First-principles data

Crystal, Space group, System, Theory, Remark, Result, lab value
tetragonal Zr3HfO8, P-42m, "-3% biaxial strain in the (110) plane, other dimensions held", GGA-PBE, -, calculated minimum direct band gap 4.206 eV, -
Li2CO3, C2/c, -, GGA-PBE, without LO-TO splitting, maximum zone-center phonon frequency (no LO-TO splitting) 1451 1/cm, "highest zone-centre phonon 1468 cm⁻¹ (powder, ATR infrared spectroscopy)"
orthorhombic SnSi3CGe3, Amm2, +2% uniaxial strain along [010], PET-OMat-S (machine-learned potential), -, volume 19 Å^3/atom, -
Pt3Zn3Sn2, Pmm2, -2% uniaxial strain along [100], MACE-MPA-0 (machine-learned potential), -, volume 17 Å^3/atom, -
tetragonal SnZn4SiO8, I-4, -1% biaxial strain in the (110) plane, HSE06@PBE, -, calculated minimum direct band gap 3.647 eV, -
hexagonal WTaS4, P-6m2, +1% biaxial strain in the (0001) plane, rev-vdW-DF2, -, N(E) within ~0.2 eV of E_F 0.399 states/eV per atom; elastic strain energy 3.270 meV/atom; mean in-plane stress σ_∥ (positive = tensile) 2.719 GPa, -
monoclinic CrKP2S7, C2, -, r²SCAN, doubtful: it includes the strain energy of another functional's geometry, heat of formation -0.7 eV/atom, -
orthorhombic TaLaCa2O6, Pmm2, -, GGA-PBEsol, without LO-TO splitting, maximum zone-center phonon frequency (no LO-TO splitting) 811 1/cm, -
trigonal Zn5MgSe3Te3, P3m1, -, CHGNet 0.3.0 (machine-learned potential), without LO-TO splitting, maximum zone-center phonon frequency (no LO-TO splitting) 249 1/cm, -
full-Heusler MnCo2Si, -, +2.25% shear strain between [110] and [001], WC, -, net magnetization 1.2 Bohr magnetons per atom, "unstrained MnCo2Si (L2_1 Heusler, Fm-3m): saturation moment per atom 1.242 μB (5 K, SQUID magnetometry)"
wurtzite gallium phosphide, P6_3mc, -, GFN1-xTB (tight binding), -, volume 23 Å^3/atom, GaP (F-43m): volume 20.24 Å³/atom (diffraction)
CuS, P42/mmc, +0.8% uniaxial strain along [100], GGA-PBEsol, doubtful, average transverse strain -0.093 %, -
orthorhombic Pb2SbTaO6, Amm2, -, HSE06@PBE, -, calculated minimum direct band gap 1.669 eV, -
hexagonal MoSSe, P-6m2, +1.2% biaxial strain in the (0001) plane, PBE+D3(BJ), -, orientationally averaged effective hole mass (harmonic average) 0.725 m_0; elastic strain energy 3.759 meV/atom; mean in-plane stress σ_∥ (positive = tensile) 2.888 GPa, -
cubic FePt, Pm-3m, on the lattice of NiFe, MS2, -, N(E) within ~0.2 eV of E_F 0.940 states/eV per atom; average Fermi velocity 5.266 10⁵ m/s; near-E_F spin polarization -17.25 %; maximum spin magnetic moment on a single atom 2.134 μB, "unstrained FePt (chemically ordered): ordered moment 2.8 μB (for Fe, neutron diffraction)"
tetragonal copper indium telluride, I-42d, -, r²SCAN, -, calculated minimum direct band gap 0.435 eV, band gap 0.95 eV